Simulation summary

We ran r2SCAN on Cl1 Hg1 I2 (space group P1, no. 1) (remark: doubtful) and found that its hole mass (harmonic mean over directions) is 2.199 m_e. When GaSb4As5 (space group Cm) is calculated with PET-MAD-S 1.6 (machine-learned potential), the volume is 33.8 Å³/atom. When Mg1 Se4 Zn3 (space group P3m1, no. 156) is calculated with r2SCAN, the hole mass (harmonic mean over directions) is 0.377 m_e. When niobium(IV) oxide (space group R3m, no. 160) is calculated with vdW-DF2, the volume is 13.3 Å³/atom. Experimentally, NbO2 (I41/a) has a volume of 11.72 Å³/atom (diffraction). We ran HSE06 on LaPtCuGa (space group R3m) and found that its density of states within about 0.2 eV of the Fermi level is 0.442 states/eV per atom and its mean Fermi velocity is 6.344 10⁵ m/s. We ran r2SCAN+D3(BJ) on selenium(VI) fluoride (space group Im-3m, no. 229) (at 8 GPa) (remark: without LO-TO splitting) and found that its top optical phonon is 780 cm-1. We ran r2SCAN on Ba1 Ca3 Mg1 Te5 (space group Cm, no. 8) and found that its lowest optical phonon at the zone centre (negative if imaginary) is 45.79 cm⁻¹. We ran r2SCAN on As1 Ga2 Sb1 (space group P3m1, no. 156) (at 8 GPa) and found that its lowest optical phonon at the zone centre (negative if imaginary) is 30.68 cm⁻¹. We ran PET-OMat-S (machine-learned potential) on Ba1 F1 La1 S2 (space group P4/nmm, no. 129) (-0.5% isotropic strain within the (100) plane) and found that its energy relative to the unstrained cell is 0.332 meV/atom and its mean in-plane stress, positive in tension is -0.420 GPa. We ran r2SCAN+rVV10 on Co2B (space group C2/m) and found that its density of states within about 0.2 eV of the Fermi level is 0.680 states/eV per atom, its spin polarisation near the Fermi level is -56.04 % and its largest spin moment on one atom is 1.450 μB. In the lab, Co2B (I4/mcm) shows an ordered moment of 0.81 μB (single crystal, for Co, magnetometry). When Cd1 Pb2 Sn1 Te4 (space group R3m, no. 160) (uniaxial strain ∥ [0001]: -1%) is calculated with r2SCAN, the energy relative to the unstrained cell is 0.425 meV/atom and the uniaxial stress, positive in tension is -0.413 GPa. We ran PBEsol on Mg1 Rh2 Y2 (space group Immm, no. 71) (at 6 GPa) and found that its calculated band gap is 0.00 eV. We ran PBEsol on 9R-barium ruthenium trioxide (uniaxial [0001] strain of +1.6%, laterally clamped) and found that its lowest optical phonon at the zone centre (negative if imaginary) is 46.13 cm⁻¹. When Sc4 Si3 (space group I-43d, no. 220) is calculated with PBEsol, the bulk modulus is 92 GPa. When La1 Rh2 Zn3 (space group P6/mmm, no. 191) is calculated with SevenNet-l3i5 (machine-learned potential), the lowest optical phonon at the zone centre (negative if imaginary) is 46.67 cm⁻¹. We ran HSE06 on S4 Se2 Ti3 (space group Cm, no. 8) (remark: doubtful: it includes the strain energy of another functional's geometry) and found that its energy of formation is -1.41 eV/atom. When Ca2 Gd1 O3 (space group P-3m1, no. 164) is calculated with PBEsol+U (remark: not the ground state), the density of states within about 0.2 eV of the Fermi level is 0.178 states/eV per atom, the spin polarisation near the Fermi level is 7.44 % and the largest spin moment on one atom is 6.929 μB. When Al2 Li2 Se3 Te1 (space group C2, no. 5) is calculated with HSE06, the volume is 24.8 Å³/atom. We ran PBEsol on As1 Cu3 Se4 (space group P-43m, no. 215) and found that its energy of formation is -0.12 eV/atom. When As1 Cu3 Se4 (I-42m) is measured, the formation enthalpy is -157.2 kJ/mol (298 K, EMF). We ran r2SCAN on PbSe2 (space group Pa-3) (-1.2% biaxial strain in the (111) plane) and found that its lowest optical phonon at the zone centre (negative if imaginary) is 14.84 cm⁻¹. When bct Si (space group I4/mmm) (at 4 GPa) is calculated with TASK, the calculated band gap is 0.37 eV. Measurements on Si (crystalline, Fd-3m) at ambient pressure find a band gap of 1.1 eV. When Mo2 Pb3 Sn1 (space group Fmm2, no. 42) is calculated with r2SCAN+SOC, the density of states within about 0.4 eV of the Fermi level is 0.526 states/eV per atom and the energy of mixing from MoSn2 and MoPb2 in the I4/mcm structure is 11.11 meV/atom. We ran r2SCAN on La1 Sb2 Se2 Y3 (space group Pm, no. 6) and found that its volume is 28.1 Å³/atom. We ran TM on zinc-blende aluminum monophosphide (shear strain of +3% between the [110] and [001] directions) and found that its energy relative to the unstrained cell is 3.507 meV/atom and its shear stress is 1.852 GPa.